| formula | space group | case | theory | remark | volume per atom [Å3/atom] | experimental value |
|---|---|---|---|---|---|---|
| ordered Cd0.75Hg0.25Te | R3m | - | GGA-PBEsol | - | 34.2 | - |
| Au2Fe2La3 | C2/m | - | HSE | doubtful: a missing or small moment may come from starting with too little spin, or none | 23.8 | - |
| PtRu3 | Pm-3m | - | LDA | - | 13.4 | - |
| Y2TeSeF2 | C2/m | - | r²SCAN | - | 22.8 | - |
| trigonal BaSi2 | P-3m1 | -2.25% biaxial strain in the (11-20) plane | MACE-MPA-0 (machine-learned potential) | - | 25.1 | unstrained BaSi2 (P-3m1): volume 25.20 Å³/atom (diffraction) |
| In2AgNiPd | P3m1 | - | GGA-PBEsol | - | 17.7 | - |
| C2F6S | P21/m | at 2 GPa | rVV10 | - | 12.1 | - |
| LiFeBr4 | Cmmm | - | PBE0 | - | 27.6 | - |
| wurtzite BeS | P63mc | +0.75% biaxial strain parallel to (11-20) | LDA | - | 14.0 | - |
| Mo6Ta | R-3m | - | r²SCAN+D3(BJ) | - | 15.7 | - |
| ordered Ba0.5Ca0.5 | Pm-3m | - | PET-OMAD-S (machine-learned potential) | - | 50.1 | - |
| ordered BeMgSe0.5Te1.5 | R3m | - | optB86b-vdW | - | 26.2 | - |
| Si4S7O | P1 | - | HISS | - | 21.3 | - |
| AuAgPt2 | P2/m | - | LDA | - | 15.5 | - |
| CsS | P-6m2 | - | LDA | - | 34.3 | CsS (Immm): volume 43.97 Å³/atom (diffraction) |
| cubic BaF2 | - | - | r²SCAN+SOC | - | 19.8 | volume 19.86 Å³/atom (diffraction) |